Calculated properties

With DFT-LDA, we obtain for Na4Au2PSb [Amm2] (remark: doubtful: the gap is so narrow that the bands may be crossed or inverted) a calculated band gap of 0.12 eV. With WC, we obtain for Cu₂ZnSnS₃Se [P1] (remark: doubtful: it includes the strain energy of another functional's geometry) a formation energy of -0.46 eV per atom. Calculations on Ti₅In [P4/mmm] with GGA-PBEsol yield a density of states within about 0.2 eV of the Fermi level of 1.343 states/eV per atom, a shear modulus (Hill average) of 39.48 GPa, a Young's modulus (Hill average) of 105.9 GPa, an elastic constant C11 of 137.4 GPa, an elastic constant C12 of 118.2 GPa and an elastic constant C13 of 83.62 GPa. With HSE03+SOC, we obtain for CaLaAuCu [P3m1] a volume of 27.2 Å³ per atom. With r²SCAN, we obtain for AgAlSe2 [P-4m2] (+2.4% biaxial strain in the (001) plane) a calculated band gap of 1.17 eV. Experiment gives unstrained AgAlSe2 (I-42d) a band gap of 2.55 eV. With HSE, we obtain for Sc₂HfN₃ [P-3m1] a bulk modulus of 236 GPa. Calculations on Sc₃Sb₂S [P-3m1] with r2SCAN+SOC yield a formation energy of -1.42 eV per atom. Calculations on Ta₂WMoN₄ [P3m1] with r²SCAN yield a volume of 10.4 Å³ per atom.